{"formula": "tetragonal MnNi", "sg": "P4/mmm, No. 123", "xc": "vdW-DF3-opt2", "average volume per atom [Å^3/atom]": 11.3, "expt.": "volume 11.89 Å³/atom (diffraction)"}